Simulation summary

vdW-DF2 gives a sheet of orthorhombic dicopper sulfate (space group Fddd) (2 layers) an ionization energy of 5.80 eV.
r²SCAN predicts that a sheet of ε-gallium monoselenide (1 layer) has an ionization energy of 6.13 eV. In experiments on GaSe (P-6m2), the ionisation energy is 5.4 eV (ultraviolet photoemission in ultrahigh vacuum).
HSE06@PBE predicts that the (010) monoclinic Cs2O6BrCl surface (space group Cm) (9.6 Å film) has an ionization energy of 7.54 eV.
PBE predicts that a sheet of BiSbI3Br3 (remark: doubtful) has an ionization energy of 6.59 eV.
LDA predicts that a sheet of ordered SnTe0.5Se0.5 has an ionization energy of 4.09 eV.
PBEsol predicts that the (110) orthorhombic InGaAlP3 surface (space group C2221) (10.6 Å film) has an ionization energy of 5.08 eV.
LDA gives the (11-20) trigonal Al3P2As surface (space group P3m1) (5.9 Å film) an ionization energy of 5.66 eV.
LDA predicts that the (100) tetragonal ordered Cd0.2Zn0.8Se surface (space group I-4m2) (6.2 Å film) has an ionization energy of 5.69 eV.